[DD-RSH-CAM with spin-orbit coupling] wolframite-type InTaO4, geometry optimized with r2SCAN: calculated smallest valence-to-conduction band separation at the same k-point = 6.66 eV
[r2SCAN+D3] hexagonal LaBr3 in No. 176: calculated smallest valence-to-conduction band separation at the same k-point = 3.60 eV; vs experiment: band gap 5.9 eV
[DD-RSH-CAM with spin-orbit coupling] marcasite-type OsP2, geometry optimized with r2SCAN: calculated smallest valence-to-conduction band separation at the same k-point = 1.57 eV
[HSE06] Ba2BiInSe5 in No. 36: calculated smallest valence-to-conduction band separation at the same k-point = 2.16 eV